Computed values

ZrSF2 in P4/mmm was studied in WC, where its mean atomic volume equals 21 Å³/atom.
the Nb-Ir-Al compound NbIrAl2 in I-4m2 was studied in MACE-MPA-0 (machine-learned potential), where its mean atomic volume equals 15 Å³/atom.
ordered ZnS0.2Se0.6Te0.2 in Imm2 was studied in Stillinger-Weber (force field), where its mean atomic volume equals 23 Å³/atom.
Within DFT (r2SCAN), Cd2SSe in Pmn21 is found to have a mean atomic volume of 27 Å³/atom.
CaCu5-type SrCu5 was studied in DFT-PBEsol, where its mean atomic volume equals 15 Å³/atom. In experiments on it, the volume is 16.21 Å³/atom (diffraction).
Within DFT-PBEsol, ordered Cd0.2Hg0.4Zn0.4S in Imm2 is found to have a mean atomic volume of 23 Å³/atom.
Within PBE+D3(BJ), wurtzite aluminum antimonide is found to have a mean atomic volume of 29 Å³/atom. In experiments on AlSb (F-43m), the volume is 28.86 Å³/atom (diffraction).
Zr2HfSiO8 in Cmmm was studied in DFT-PBE, where its mean atomic volume equals 12 Å³/atom.
Ga3PAs2 in I-4m2 was studied in DFT (r2SCAN), where its mean atomic volume equals 22 Å³/atom.
CoCuCr4O8 in F-43m was studied in MACE-MPA-0 (machine-learned potential) (remark: not the ground state), where its mean atomic volume equals 11 Å³/atom.
Within DFT-PBEsol, rhombohedral bismuth is found to have a mean atomic volume of 34 Å³/atom. Experiment gives Bi (R-3m) a volume of 35.39 Å³/atom (diffraction).
Within DFT-PBEsol, Ge3C in P-4m2 is found to have a mean atomic volume of 17 Å³/atom.
MgCdZnO3 (magnesium cadmium zinc oxide) in Imm2 was studied in DFT-PBE, where its mean atomic volume equals 14 Å³/atom.
the Li-Ti-Ir compound LiTiIr2 in Fm-3m was studied in PET-OMAD-S (machine-learned potential), where its mean atomic volume equals 13 Å³/atom.
Within GFN1-xTB (tight binding), GaAl2PAs2 in P3m1 is found to have a mean atomic volume of 22 Å³/atom.
alpha-aluminum was studied in WC, where its mean atomic volume equals 16 Å³/atom. Experimentally, Al (Fm-3m) has a volume of 16.60 Å³/atom (diffraction).
ordered Mo0.5W0.5O3 in P4mm ((001) biaxial strain, ε = +1.5%) was studied in DFT (r2SCAN), where its mean atomic volume equals 14 Å³/atom.
Pb3S2Te in I4/mmm ([001] axis strained uniaxially by -1.5%) was studied in DFT (LDA), where its mean atomic volume equals 27 Å³/atom.
Sn3Sb4 (tin antimonide) in P63/m was studied in PET-OMat-S (machine-learned potential), where its mean atomic volume equals 39 Å³/atom.
LaYAl2O6 (lanthanum yttrium aluminum oxide) in Imm2 was studied in DFT-PBEsol, where its mean atomic volume equals 10 Å³/atom.
NbWSi4 (niobium tungsten silicide) in C2/m ((001) biaxial strain, ε = -1%) was studied in CHGNet 0.3.0 (machine-learned potential), where its mean atomic volume equals 14 Å³/atom.
stishovite (silica) was studied in SevenNet-l3i5+D3(BJ) (machine-learned potential), where its mean atomic volume equals 8 Å³/atom. Experimentally, it has a volume of 7.75 Å³/atom (diffraction).
Within DFT-PBE, BaSrGe6 in Fm-3m is found to have a mean atomic volume of 24 Å³/atom.
TiWC (titanium tungsten carbide) in P3m1 ((10-10) biaxial strain, ε = -1%) was studied in SevenNet-0 (machine-learned potential), where its mean atomic volume equals 13 Å³/atom.